DFT results

HSE run on As₄GeS₈ (#216), at p = 1.5 GPa finished: calculated E_gap = 1.49 eV
HSE run on Mg₄PdRh (#65) finished: calculated E_gap = 0.00 eV
HSE run on Ag2CdSiSe2Te2 (Fmm2) finished: calculated E_gap = 0.92 eV
PBE0 run on Zn3PbCd6S2Te8 (P1) finished: calculated E_gap = 2.00 eV
r²SCAN run on chalcopyrite AgAlS₂ (#122), +3% shear deformation between [110] and [001] finished: calculated E_gap = 2.50 eV [lab value: AgAlS2 (I-42d): band gap 3.19 eV (the energy of the direct band-edge exciton, at 300 K, by thermoreflectance spectroscopy, on a single crystal)]
PBEsol0 run on Br₃RbV (#194) finished: calculated E_gap = 3.87 eV
BEEF-vdW run on AgCu₄Sn (#12) finished: calculated E_gap = 0.00 eV
HSE run on La₃Lu₂O₉Y (#156), +1.5% [0001] uniaxial strain, lateral dimensions fixed finished: calculated E_gap = 5.34 eV